{"compound": "Nb2PdS3Se3", "space_group": "Cm", "system": "uniaxial [010] strain of -1.6%", "method": "vdW-DF2", "V/N [Å³ per atom]": 23}
{"compound": "N4NbTi2V", "space_group": "Pmmm", "method": "PET-OMAD-S (machine-learned potential)", "V/N [Å³ per atom]": 9}
{"compound": "CoNi2Si6", "space_group": "P-3m1", "system": "-1.5% equibiaxial strain in (0001)", "method": "revPBE", "V/N [Å³ per atom]": 13}
{"compound": "cubic tripotassium antimonide", "system": "pressure: 1 GPa", "method": "MACE-MPA-0 (machine-learned potential)", "V/N [Å³ per atom]": 35, "experiment": "K3Sb (Fm-3m) at ambient pressure: volume = 38.29 Å³/atom (diffraction)"}
{"compound": "Mg5ZnO6", "space_group": "Cmmm", "method": "PBE+D4", "V/N [Å³ per atom]": 10}
{"compound": "AlAs2Ga6InSb6", "space_group": "Imm2", "system": "uniaxial [010] strain of -2.4%", "method": "PET-OMat-S+D3(BJ) (machine-learned potential)", "V/N [Å³ per atom]": 28}
{"compound": "zirconium titanate (ZrTiO4)", "space_group": "Pmn2_1", "system": "-0.8% equibiaxial strain in (010)", "method": "rigid-ion Morse (force field)", "V/N [Å³ per atom]": 19}
{"compound": "AsBaMg2P", "space_group": "P4mm", "method": "r2SCAN meta-GGA", "V/N [Å³ per atom]": 29}
{"compound": "zinc blende cadmium(II) sulfide", "space_group": "F-43m", "method": "TPSS", "V/N [Å³ per atom]": 26, "experiment": "volume = 24.81 Å³/atom (diffraction)"}
{"compound": "Ga2In3NSb4", "space_group": "R3m", "method": "DFT (PBE)", "V/N [Å³ per atom]": 30}
{"compound": "niobium monophosphide (NbP)", "space_group": "I4_1md", "system": "-3% equibiaxial strain in (110)", "method": "AM05", "V/N [Å³ per atom]": 15}
{"compound": "cubic lead zirconium oxide", "space_group": "Pm-3m", "method": "SevenNet-l3i5 (machine-learned potential)", "V/N [Å³ per atom]": 15, "experiment": "PbZrO3 (Pbam): volume = 14.27 Å³/atom (100 K, diffraction)"}
{"compound": "Ag2MgSc", "space_group": "Fm-3m", "method": "DFT (PBE)", "V/N [Å³ per atom]": 19}
{"compound": "HfO6Sr2Ti", "space_group": "P4/mmm", "method": "DFT (PBEsol)", "V/N [Å³ per atom]": 13}
{"compound": "Ag3Cu3Sn2", "space_group": "R3m", "method": "DFT-LDA", "V/N [Å³ per atom]": 16}
{"compound": "MoSSeTe2W", "space_group": "P3m1", "method": "rev-vdW-DF2", "V/N [Å³ per atom]": 22}